DFT results

Q: What does hybrid DFT (HSE06) give for C4H8Cl3NO (No. 9)?
A: The calculated direct band gap is 5.38 eV and the calculated Eg (with SOC) is 5.25 eV.

Q: What does DFT (r2SCAN) give for ScCd7 (No. 63)?
A: The unscreened Drude plasma frequency ħω_p is 4.36 eV, the unscreened plasma energy (minimum over polarisation directions) is 4.27 eV, the energy of the lowest plasmon mode is 8.54 eV, the negative of the ratio of the real to the imaginary part of the permittivity at 633 nm is 0.39, the absorptance averaged over the solar spectrum in the opaque limit is 31 % and the daylight transmittance of a 10 nm film is 17 %.

Q: What does DFT (r2SCAN) give for Ag2ZrTeO6 (No. 225)?
A: The average Bader charge of Ag is 0.71 e, the average Bader charge of Zr is 2.73 e, the average Bader charge of Te is 3.58 e and the average Bader charge of O is -1.29 e.

Task: estimate the hybrid DFT (HSE06) result for rutile germanium(IV) oxide.
Answer: calculated energy band gap 3.7 eV
Experiment gives it a band gap of 4.68 eV (rutile, 10 K, optical absorption).

Q: What does r2SCAN+rVV10 give for Na2SrPbCl6 (R3)?
A: The average electron effective mass is 1.30 mₑ.

Task: estimate the DFT (r2SCAN) result for GdPt2Si (No. 62).
Answer: number of electrons in occupied 5d states per Gd atom 2.2, DOS-weighted average of E − EF over occupied Gd 5d states -3.35 eV, number of electrons in occupied 4f states per Gd atom 7.1, DOS-weighted average of E − EF over occupied Gd 4f states -5.21 eV, number of electrons in occupied 5d states per Pt atom 9.0 and DOS-weighted average of E − EF over occupied Pt 5d states -3.89 eV

Task: estimate the DFT (r2SCAN) result for RaSrGa4O8 (No. 44).
Answer: gallium electric field gradient (Vzz) 2.05 ×10²¹ V/m², electric field gradient asymmetry η at the gallium nucleus 0.86, absolute value of eQV_zz/h at the gallium nucleus 8.48 MHz and maximum gallium nuclear quadrupole resonance (NQR) frequency 4.73 MHz

Task: estimate the DFT (r2SCAN) result for Sc2CoGeSi (No. 12).
Answer: log-log slope of magnetic moment versus volume 4.32 and B 116 GPa

Q: What does DFT (r2SCAN) give for La2Rh3IrSi4 (No. 115)?
A: The average Bader charge of La is 1.57 e, the average Bader charge of Rh is -0.93 e, the average Bader charge of Ir is -1.58 e and the average Bader charge of Si is 0.31 e.

Task: estimate the DFT (r2SCAN) result for CdMnPa2O8 (No. 5).
Answer: m* of holes at 5° from the normal to (001) 1.7 mₑ, hole effective mass mh* at 5° from [100] 14 mₑ and m*h,b 17 mₑ

Q: What does DFT (r2SCAN) give for Pt2Ag3Au2 (No. 12)?
A: The NN Pt–Pt separation is 2.80 Å, the shortest Pt–Au distance is 2.81 Å, the shortest Pt–Ag distance is 2.82 Å and the shortest Ag–Au distance is 2.85 Å.

Task: estimate the r2SCAN+rVV10 result for Na8I3Br4 (No. 12).
Answer: V/N 31 Å³ per atom